Formula; Symmetry; Case; Theory; Remark; Result; lab value
monoclinic HfF4; -; -; r2SCAN; -; net spin moment 0.00 μB per atom; -
Ag1 N2 P1; I-42d, No. 122; temperature: 900, bands: hse06, carriers: holes, doping: 19; perturbation theory (r2SCAN); -; ε_∞ (AMSET input) 5.5; -
Hf1 P1 V1; Pnma, No. 62; -; the Boltzmann equation for a metal (on r2SCAN's electron-phonon coupling, with PBEsol's spin-orbit correction); -; "electron mean free path λ (300 K) 6.1 nm; phonon-limited electrical resistivity at room temperature 44.31 μΩ·cm; electrical resistivity of a square nanowire 8 nm wide at room temperature (r2SCAN, with any SOC correction) 65.6 μΩ·cm; τ_Drude (300 K, r2SCAN, SOC-corrected where applicable) 16.3 fs; ρ_max/ρ_min over directions (r2SCAN, SOC-corrected where applicable) 1.38; lowest principal value of ρ_e-ph at room temperature from r2SCAN with any correction for spin-orbit interaction 39.78 μΩ·cm"; -
Ba4 O10 Zr3; I4/mmm, No. 139; -; MPB, on r2SCAN with the gap of HSE06; -; minimum pitch between two waveguides at 633 nm 1087 nm; -
RbSr(CO3)F; P-6m2; -; r2SCAN; -; "elastic shear modulus 25 GPa; elastic modulus 63 GPa"; -
Ba4 O9 Ta2; P321, No. 150; temperature: 300; r2SCAN; -; κ_L along c at room temperature (r2SCAN-BTE) 1.49 W m-1 K-1; -
Si1 Sn1 Te3; P-31m, No. 162; -; r2SCAN+rVV10; -; "elastic shear modulus 12 GPa; elastic modulus 32 GPa"; -
Ga2 Ge2 O7; C2/c, No. 15; -; r2SCAN+rVV10; -; formation enthalpy -1.95 eV/atom; -
ordered GeSe0.875S0.125; P-1, No. 2; -; r2SCAN+rVV10; -; net spin moment 0.00 μB per atom; -
Ba3 Li1 N1; C2/m, No. 12; without spin polarization; r2SCAN; -; "calculated density 3.52 g cm⁻³; atomisation energy per atom 2.87 eV/atom; density of states at the Fermi energy 0.732 per eV per atom"; -
ordered HgSe0.25S0.75; Pmn2_1, No. 31; -; Boltzmann equation in r2SCAN+rVV10; -; average frequency-normalised phonon broadening at room temperature from r2SCAN including dispersion interactions 15.8 %; -
Rh1 Si1 V6; Pm-3, No. 200; -; r2SCAN; -; net spin moment 0.00 μB per atom; -
Ti8C4N; R-3m; -; r2SCAN with the coupling to phonons; -; electronic heat capacity coefficient calculated with r2SCAN, after any correction for spin-orbit interaction 15.53 mJ/(mol K²); -
H1 Rb1 Sn1; P2_1/m, No. 11; -; HSE06; -; calculated direct band gap 1.02 eV; -
Mn2 S4 Zn1; Fd-3m, No. 227; -; r2SCAN; -; mean atomic volume 18.5 A^3/atom; -
Ba2 Ga1 Ni1; R3m, No. 160; -; r2SCAN+rVV10; -; mean atomic volume 35.1 A^3/atom; -
Cu2 Mg1 Si1 Te4; I-42m, No. 121; -; r2SCAN+rVV10 with independent particles and HSE06's gap, at long wavelengths; -; "zero-frequency birefringence at the independent-particle level 0.131; static refractive index in the independent-particle approximation 2.94"; -
Ga1 Gd1; Cmcm, No. 63; (111) face; r2SCAN; -; surface energy γ 1.09 J m-2; -
BaV3O8; P21/m; -; r2SCAN; -; "max. atomic moment 0.63 μ_B; magnetization 0.00 T; energy of the lowest non-ferromagnetic order relative to the ferromagnetic state -4 meV per magnetic atom"; -
Li1 O9 P3 Pb1; P-1, No. 2; (010) face; r2SCAN+rVV10; -; surface energy γ 0.49 J m-2; -
Ca1 O4 Sc2; Cmcm, No. 63; -; PBE0; without LO-TO splitting; highest phonon wavenumber at q = 0 (without LO–TO splitting) 687 cm^-1; -
ordered Sc1.5Ga0.5N; P6_3/mmc, No. 194; -; PBEsol; -; "smallest principal value of the phonon-limited resistivity tensor at room temperature 20.83 μΩ·cm; ρ_max/ρ_min over crystal directions 12.46; electron-phonon resistivity at 77 K in the Ziman approximation 6.01 μΩ·cm; phonon-limited TCR at room temperature 0.362 % per K; τ_Drude(300 K) 9.8 fs; Drude plasma frequency ω_p from PBEsol 4.08 eV"; -
As1 Cu1 O4 Pb1; P-1, No. 2; -; r2SCAN+U; -; "lattice thermal conductivity along the a axis at room temperature from the Boltzmann transport equation with r2SCAN+U 1.88 W m-1 K-1; b-axis κ_L at room temperature from the phonon BTE with r2SCAN+U 1.51 W m-1 K-1; c-axis lattice thermal conductivity at room temperature from the Boltzmann transport equation with r2SCAN+U 1.74 W m-1 K-1; lattice thermal conductivity along the most conductive direction at room temperature (BTE, r2SCAN+U) 2.47 W m-1 K-1; phonon mean free path at 50% cumulative lattice thermal conductivity at room temperature (BTE, r2SCAN+U) 22.1 nm; r2SCAN+U BTE mean phonon thermal conductivity at room temperature neglecting phonon-isotope scattering 1.67 W m-1 K-1"; -
Y3Ge6N11; P4bm; -; r2SCAN with independent particles and HSE06's gap, at long wavelengths; -; "zero-frequency birefringence at the independent-particle level 0.013; static refractive index in the independent-particle approximation 2.23"; -
Cs1 S2 Tm1; R-3m, No. 166; -; rev-vdW-DF2; -; "calculated density 5.48 g cm⁻³; energy relative to competing phases -89 meV atom⁻¹"; -
ordered Mg0.5Cd0.5Te; P-4m2, No. 115; -; Boltzmann equation in r2SCAN; -; "Wigner coherence term as a fraction of the total lattice thermal conductivity at room temperature (r2SCAN, Boltzmann transport) 0.72 %; κ_ph anisotropy ratio (max/min, 300 K, r2SCAN-BTE) 1.16; κ_lat along the lowest-conductivity axis (T = 300 K, BTE, r²SCAN) 5.38 W m-1 K-1; r2SCAN BTE mode-averaged phonon linewidth normalized by frequency at room temperature 1.18 %; lattice thermal conductivity (κ_xx + κ_yy + κ_zz)/3 at room temperature in r2SCAN 5.93 W m-1 K-1"; -
O1 Ru1 Zr3; Cmcm, No. 63; -; r2SCAN, from the optical spectrum; -; Drude plasma energy ħω_p 3.03 eV; -
Hf3 Mo1 Zn2; Cmmm, No. 65; -; r2SCAN; -; minimum over directions of the r2SCAN phonon-limited resistivity ρ at room temperature 61.47 μΩ·cm; -
ordered MgSe0.2S0.8; R-3m, No. 166; -; r2SCAN; -; formation enthalpy -1.62 eV/atom; -
Ba5 O6 Y1; C2/m, No. 12; -; isotropic Eliashberg theory in r2SCAN; -; T_c (iso. Eliashberg, r2SCAN, incl. any SOC correction) 0.0 K; -
Fe1 Ta8; I4/mmm, No. 139; gap: HSE06; an index that was given by hand; with an index that was given by hand; "mask-induced best-focus difference between two pitches 7.7 nm; absorber thickness for OD = 3 at λ = 193 nm 47 nm; contrast for dense lines and spaces on the mask 93.2 %; refractive index n of the film at 193 nm 1.65; extinction coefficient κ of the film at a wavelength of 193 nm 2.30"; -
Ge1 O6 Te2; P2_1/c, No. 14; -; HSE06; -; mean atomic volume 15.5 A^3/atom; volume 14.81 Å³/atom (293 K, diffraction)